First-principles data

Formula & Space group & Case & Method & Remark & Result & experimental value \\
\hline
GaAlSb2 & P-4m2 & - & PET-OMAD-S (machine-learned potential) & - & shear modulus (Hill average) 27.75 GPa; Young's modulus (Hill average) 69.77 GPa; elastic constant C11 90.02 GPa; elastic constant C12 17.86 GPa; elastic constant C13 35.44 GPa; elastic constant C33 73.44 GPa & - \\
TaZrCN & P4/mmm & - & PET-MAD-S 1.6 (machine-learned potential) & - & shear modulus (Hill average) 147.5 GPa; Young's modulus (Hill average) 364.4 GPa; elastic constant C11 386.4 GPa; elastic constant C12 204.5 GPa; elastic constant C13 64.37 GPa; elastic constant C33 632.4 GPa & - \\
Tl$_{5}$CuSe$_{8}$ & P$\bar{4}$2m & - & LDA & doubtful & shear modulus (Hill average) 13.66 GPa; Young's modulus (Hill average) 35.83 GPa; elastic constant C11 40.06 GPa; elastic constant C12 26.44 GPa; elastic constant C13 26.55 GPa; elastic constant C33 46.76 GPa & - \\
Rb2PtC2 & P-3m1 & - & PBE & - & shear modulus (Hill average) 16.63 GPa; Young's modulus (Hill average) 43.26 GPa; elastic constant C11 35.25 GPa; elastic constant C12 16.31 GPa; elastic constant C13 7.25 GPa & - \\
cubic PbTiO3 & Pm-3m & - & PBEsol & - & shear modulus (Hill average) 100.3 GPa; Young's modulus (Hill average) 256.6 GPa; elastic constant C11 327.1 GPa; elastic constant C12 126.6 GPa; elastic constant C44 100.4 GPa & C11 234 GPa (cubic paraelectric, 783 K), C44 62 GPa (cubic paraelectric, 783 K); PbTiO3 (P4mm): Young's modulus 81 GPa (298 K) \\
wurtzite InSb & - & - & PBE & - & shear modulus (Hill average) 19.03 GPa; Young's modulus (Hill average) 48.68 GPa; elastic constant C11 64.26 GPa; elastic constant C12 25.94 GPa; elastic constant C13 18.77 GPa; elastic constant C33 75.03 GPa & InSb (F-43m): shear modulus 22.1 GPa (isotropic average of measured elastic constants); InSb (zincblende, F-43m): Young's modulus 61.9 GPa (isotropic polycrystal average) \\
half-Heusler CuCdSb & - & on the lattice of MgCuSb & PET-OMat-S (machine-learned potential) & - & shear modulus (Hill average) 32.07 GPa; Young's modulus (Hill average) 86.82 GPa; elastic constant C11 140.6 GPa; elastic constant C12 78.07 GPa; elastic constant C44 32.61 GPa; Poisson's ratio (Hill average) 0.354 & - \\
wurtzite InAs & P63mc & - & AM05 & doubtful & shear modulus (Hill average) 26.14 GPa; Young's modulus (Hill average) 67.42 GPa; elastic constant C11 91.30 GPa; elastic constant C12 39.60 GPa; elastic constant C13 28.28 GPa; elastic constant C33 105.6 GPa & InAs (F-43m): shear modulus 28 GPa, Young's modulus 76 GPa (polycrystal) \\
CoHfO3 & R3c & - & MACE-MPA-0 (machine-learned potential) & - & shear modulus (Hill average) 67.10 GPa; Young's modulus (Hill average) 177.2 GPa; Poisson's ratio (Hill average) 0.320; longitudinal speed of sound in a polycrystal 5.643 km/s; transverse speed of sound in a polycrystal 2.902 km/s; elastic Debye temperature 423.9 K & - \\
NiCuAl & P3m1 & - & MACE-MPA-0 (machine-learned potential) & - & shear modulus (Hill average) 48.40 GPa; Young's modulus (Hill average) 129.3 GPa; elastic constant C11 197.8 GPa; elastic constant C12 89.93 GPa; elastic constant C13 86.65 GPa; elastic constant C33 264.6 GPa & - \\
Ga$_{2}$In$_{4}$NSb$_{5}$ & P3m1 & - & PET-OMAD-S (machine-learned potential) & - & shear modulus (Hill average) 13.04 GPa; Young's modulus (Hill average) 35.85 GPa; elastic constant C11 57.78 GPa; elastic constant C12 44.74 GPa; elastic constant C13 32.43 GPa; elastic constant C33 98.15 GPa & - \\
Li6CdCl8 & Fm-3m & - & SevenNet-0 (machine-learned potential) & - & shear modulus (Hill average) 16.74 GPa; Young's modulus (Hill average) 42.40 GPa; elastic constant C11 47.30 GPa; elastic constant C12 21.77 GPa; elastic constant C44 20.07 GPa; Poisson's ratio (Hill average) 0.267 & - \\
wurtzite BN & - & - & PBEsol & - & shear modulus (Hill average) 389.5 GPa; Young's modulus (Hill average) 875.0 GPa; elastic constant C11 951.1 GPa; elastic constant C12 139.9 GPa; elastic constant C13 62.18 GPa & BN (cubic, F-43m): shear modulus 405 GPa (polycrystal, 298 K, binderless sintered, grain size 2-12 um); BN (phase not stated): Young's modulus 83 GPa (ceramic, hot-pressed, 5% porosity) \\
AlNi$_{4}$Ti & F$\bar{4}$3m & - & MACE-MPA-0 (machine-learned potential) & - & shear modulus (Hill average) 69.07 GPa; Young's modulus (Hill average) 181.6 GPa; elastic constant C11 230.6 GPa; elastic constant C12 129.1 GPa; elastic constant C44 84.90 GPa; Poisson's ratio (Hill average) 0.314 & - \\
LaAs & P6$_{3}$/mmc & started as wurtzite & PBE+D3 & - & shear modulus (Hill average) 11.22 GPa; Young's modulus (Hill average) 31.45 GPa; energy relative to the rocksalt structure 276.9 meV/atom & - \\
AsSbSe$_{2}$Te & R3m & - & SevenNet-0+D3(BJ) (machine-learned potential) & - & shear modulus (Hill average) 11.55 GPa; Young's modulus (Hill average) 32.03 GPa; elastic constant C11 60.02 GPa; elastic constant C12 39.22 GPa; elastic constant C13 41.06 GPa; elastic constant C33 62.29 GPa & - \\
ZnMg$_{3}$O$_{4}$ & Pm$\bar{3}$m & - & rigid-ion Morse (force field) & - & shear modulus (Hill average) 103.5 GPa; Young's modulus (Hill average) 258.7 GPa; energy relative to the P3m1 structure -127.1 meV/atom; Poisson's ratio (Hill average) 0.251; longitudinal speed of sound in a polycrystal 8.345 km/s; transverse speed of sound in a polycrystal 4.815 km/s & - \\
AlCoMoTi & Pmmm & - & EAM (force field) & doubtful: it relaxed to a cell whose proportions differ from the given one's by over 8% & shear modulus (Hill average) 29.40 GPa; Young's modulus (Hill average) 81.38 GPa; Poisson's ratio (Hill average) 0.384; longitudinal speed of sound in a polycrystal 5.055 km/s; transverse speed of sound in a polycrystal 2.193 km/s; elastic Debye temperature 295.2 K & - \\
moissanite-6H (SiC) & - & - & PBE+D3 & - & shear modulus (Hill average) 187.6 GPa; Young's modulus (Hill average) 437.8 GPa; elastic constant C11 492.9 GPa; elastic constant C12 110.6 GPa; elastic constant C13 56.26 GPa & shear modulus 183 GPa (α (mainly 6H), ceramic, pressureless sintered with B, residual graphite, density 3.163 g/cm3, ultrasonic wave speeds), Young's modulus 410 GPa (α (mainly 6H), ceramic, 99.3% dense, sintered with 3700 ppm B, minor graphite), C11 500 GPa (6H, 300 K, ultrasonic resonance), C12 95 GPa (6H, single crystal), C13 52 GPa (6H) \\
Sn$_{2}$CdSSe$_{2}$ & P3m1 & - & vdW-DF-cx & - & shear modulus (Hill average) 26.80 GPa; Young's modulus (Hill average) 70.26 GPa; elastic constant C11 96.69 GPa; elastic constant C12 42.67 GPa; elastic constant C13 49.26 GPa; elastic constant C33 82.27 GPa & - \\
Cd$_{2}$SSe & P3m1 & on the lattice of Hg2SSe & PBE & - & shear modulus (Hill average) 16.33 GPa; Young's modulus (Hill average) 43.34 GPa; elastic constant C11 64.70 GPa; elastic constant C12 32.79 GPa; elastic constant C13 26.74 GPa & - \\
CoIr$_{7}$Ti$_{4}$ & C2/m & - & PET-OMat-S (machine-learned potential) & - & shear modulus (Hill average) 103.4 GPa; Young's modulus (Hill average) 270.1 GPa & - \\
Y$_{2}$Ba$_{3}$O$_{6}$ & I4/mmm & - & MACE-MPA-0 (machine-learned potential) & - & shear modulus (Hill average) 25.29 GPa; Young's modulus (Hill average) 68.77 GPa; elastic constant C11 107.5 GPa; elastic constant C12 93.96 GPa; elastic constant C13 51.29 GPa; elastic constant C33 128.2 GPa & - \\
Ga$_{2}$AsSb & P$\bar{4}$m2 & on the lattice of In2AsSb & r2SCAN+D3(BJ) & - & shear modulus (Hill average) 27.63 GPa; Young's modulus (Hill average) 56.97 GPa; elastic constant C11 58.75 GPa; elastic constant C12 -2.71 GPa; elastic constant C13 3.96 GPa; elastic constant C33 54.31 GPa & - \\